Simulation summary

crystal	symmetry	system	functional	result	experiment
TaMoN2	P-3m1	-	DFT-r2SCAN	formation energy -0.79 eV per atom	-
BaIr2Ga5	Immm	-	DFT-r2SCAN	longest distance from Ba to its first shell of neighbours 4.285 Å	-
Lu2SiSe	R-3m	-	PET-OMat-S (machine-learned potential)	volume 23.3 Å³ per atom	-
β-Pu2O3	-	under uniaxial strain of +3.6% in the [11-20] direction, other dimensions fixed	SOGGA11	largest spin moment on one atom 4.947 μB	unstrained Pu2O3 (P-3m1): ordered moment = 0.6 μB (powder, for Pu, neutron diffraction below the Neel temperature of 19 K)